{"compound": "Ta2CN", "space_group": "P63/mmc", "method": "r2SCAN meta-GGA", "net moment [μB per atom]": 0.00}
{"compound": "PtMoSi", "space_group": "Pnma", "method": "r2SCAN meta-GGA", "net moment [μB per atom]": 0.00}
{"compound": "AlTaO4 (aluminum tantalate)", "space_group": "P2/c", "system": "(110)-oriented surface", "method": "r2SCAN meta-GGA", "surface energy [J/m²]": 1.43}
{"compound": "Ni2Se3O11", "space_group": "Amm2", "method": "r²SCAN+U+rVV10", "computed band gap [eV]": 3.07}
{"compound": "Ga11In12Si2P23", "space_group": "P3m1", "method": "r²SCANh", "density [g/cm³]": 4.40}
{"compound": "Hf5Ge3Si", "space_group": "P63/mcm", "system": "(10-10)-oriented surface", "method": "r2SCAN meta-GGA", "work function [eV]": 4.47}
{"compound": "Co2Sc", "space_group": "Fd-3m", "system": "(331)-oriented surface", "method": "r2SCAN meta-GGA", "surface energy [J/m²]": 2.12}
{"compound": "CsNi25Sn5Te10", "space_group": "P4/m", "method": "r²SCAN+rVV10", "shear modulus [GPa]": 17, "Young's modulus [GPa]": 40}
{"compound": "Y7Co8O24", "space_group": "Cm", "method": "r2SCAN meta-GGA", "shear modulus [GPa]": 82, "Young's modulus [GPa]": 214}
{"compound": "α-ThSi2-type lanthanum disilicide", "system": "neutral Si vacancy", "method": "r2SCAN meta-GGA", "energy of a vacancy of the most electronegative element [eV]": 0.39, "change of the net moment by a vacancy [μB]": 0.00}
{"compound": "Ni3S4 (trinickel tetrasulfide)", "space_group": "Fd-3m", "method": "r2SCAN meta-GGA", "energy of formation [eV per atom]": -0.48, "experiment": "formation enthalpy = -301.1 kJ/mol, or -0.4458 eV/atom (298.15 K, assessed value in thermochemical tables)"}
{"compound": "Cu8NiP3", "space_group": "P63", "system": "(0001)-oriented surface", "method": "r2SCAN meta-GGA", "remark": "on the first side of (0001), next to Ni", "barrier to splitting gaseous H2 in r2SCAN [eV]": 0.52, "barrier to splitting adsorbed H2 in r2SCAN [eV]": 0.71, "transition-state energy for splitting H2 in r2SCAN [eV]": 0.52}
{"compound": "K2SrIn3B4SbN4", "space_group": "P3m1", "method": "r2SCAN meta-GGA", "net moment [μB per atom]": 0.00}
{"compound": "Al2O3 (aluminum oxide)", "space_group": "P-31m", "method": "HSE06 hybrid DFT", "computed least direct gap [eV]": 4.54, "experiment": "Al2O3 (α, R-3c): band gap = 8.8 eV (300 K)"}
{"compound": "CuZn2InTe2Se2", "space_group": "C2", "method": "r²SCAN+rVV10", "volume [Å³ per atom]": 26.1}
{"compound": "Pd12MnZr3", "space_group": "P4/mmm", "method": "r2SCAN meta-GGA", "bulk modulus [GPa]": 177}